First-principles data

At the r2SCAN+D4 level, C2Te2F6(111) [P2_1/c] shows a specific surface energy of 0.08 J/m2.

At the DFT-r2SCAN level, β-K2SO4-type Cs2SeO4(100) shows a specific surface energy of 0.24 J/m2.

At the PBE0 level, double perovskite LiLa2RuO6 shows an electronic band gap at the PBE0 level of 3.30 eV.

At the DFT-r2SCAN level, Ni2Zn3Si [Fd-3m] shows a bulk modulus K of 153 GPa.

At the DFT-r2SCAN level, ScHf5N5(010) [C2/m] shows a vacuum work function of 2.66 eV.

At the r2SCAN+rVV10 level, KMgAs [P4/nmm] shows an energy difference (half-Heusler minus reference structure) of 393 meV/atom.

According to DFT-r2SCAN, Hf3ZrN [C2/m] has a bulk modulus K of 135 GPa.

At the r2SCAN+DMFT at 600 K, paramagnetic level, Sc4TiN5 [C2/m] (double counting: following, bands: r2scan, kelvin: 600) shows a DMFT spectral gap in the paramagnetic state of 0.0 eV, a DFT+DMFT mass enhancement factor of 1.06, a γ per formula unit (DMFT) of 4.0 mJ/(mol K²), a DMFT local moment m_loc on long timescales of 0.06 Bohr magnetons and an instantaneous on-site magnetic moment m_inst (DMFT) of 1.315 Bohr magnetons.

According to DFT-r2SCAN, Y2CoC [Cmcm] (remark: the magnetic order is undecided) has a maximum local moment m_max of 1.59 Bohr magnetons, a spontaneous magnetization of 0.00 T, a magnitude of the spin polarisation P at the Fermi energy of 0.00 % and an energy gain of the FM state over the most stable alternative spin configuration of -3 meV per magnetic atom.

At the DFT-r2SCAN level, Rb2AlH5 [P4/mmm] shows an E_f of -0.31 eV per atom.

According to r2SCAN+rVV10, GeP2S6 [R3] has a V/N of 21.2 A^3/atom.

At the GW (G0W0 from r2SCAN) level, TmCoO3 [Pnma] (remark: 4f levels left out) shows a calculated E_gap of 1.73 eV.

At the DFT-HSE06 level, LiIn3As2S2 [P-4m2] shows a calculated E_gap of 1.18 eV.

According to DFT-HSE06, beta-Li2SO4 [P21/c] has a calculated E_gap of 8.14 eV.

According to DFT-r2SCAN, TiWN2 [P4/mmm] has a shear modulus G of 128 GPa and a Young's modulus E of 342 GPa.

According to DFT-r2SCAN, defect chalcopyrite MnGa2S4 has a density ρ of 3.50 g/cm³, an energy relative to competing phases of -17 meV/atom and a cohesive energy (E_coh) of 3.88 eV per atom. As measured, MnGa2S4 (α, C2/c) has a density of 3.6 g/cm³ (X-ray density).

At the DFT-r2SCAN level, CaAs2 [Pna2_1] shows a V/N of 30.3 A^3/atom.

At the DFT-r2SCAN level, hexagonal Li2O2 shows a density ρ of 2.39 g/cm³, an energy relative to competing phases of -34 meV/atom and a cohesive energy (E_coh) of 3.74 eV per atom. Experiment gives Li2O2 (P63/mmc) a density of 2.31 g/cm³.

According to DFT-r2SCAN, the (111) surface of CaCoSi2 [P21/m] (no spin) has a specific surface energy of 1.30 J/m2.

At the the RPA on the rivals' mixture (on r2SCAN's orbitals) level, SnGeO4 [Cmmm] shows a RPA energy relative to competing phases of 56 meV/atom.

According to r2SCAN+rVV10, Mg3V2O8 [Cmce] has a shear modulus G of 72 GPa and a Young's modulus E of 180 GPa.

According to DFT-r2SCAN, FeAl2O4 [Fd-3m] has a density ρ of 4.29 g/cm³, an energy relative to competing phases of 49 meV/atom and a cohesive energy (E_coh) of 6.04 eV per atom. Measurements on it find a density of 4.35 g/cm³ (cubic, theoretical density).

According to DFT-r2SCAN, Ag6SbF12 [R-3] has an E_f of -1.61 eV per atom.

At the DFT-r2SCAN level, gamma-CuI shows a V/N of 27.3 A^3/atom. As measured, it has a volume of 27.74 Å³/atom (diffraction).

At the r2SCAN+rVV10 level, Ga2GeO5 [P-1] shows an E_f of -2.04 eV per atom.

According to r2SCAN+rVV10, NaBi [P4/mmm] has a density ρ of 6.97 g/cm³, an energy relative to competing phases of -51 meV/atom, a cohesive energy (E_coh) of 2.23 eV per atom and a total DOS at the Fermi energy of 0.32 per eV per atom. Measurements on it find a density of 6.65 g/cm³ (X-ray).

At the DFT-r2SCAN level, ZrMo2 Laves phase(100) shows a specific surface energy of 2.81 J/m2.

According to r2SCAN+U+rVV10, Ca2V3O8 [C2/m] has a calculated direct band gap of 1.16 eV.

At the DFT-r2SCAN level, Y2S3 [R-3c] shows a shear modulus G of 29 GPa and a Young's modulus E of 76 GPa.

According to DFT-HSE06, BaMg2S3 [Cmcm] has a calculated direct band gap of 3.86 eV.

According to DFT-r2SCAN, monoclinic ScOF [P2_1/c] has a V/N of 11.4 A^3/atom. In experiments on it, the volume is 11.46 Å³/atom (diffraction).

According to the RPA on the bulk modulus (on r2SCAN's orbitals), Y2O2Se [P-3m1] has a B0 (RPA) of 122 GPa.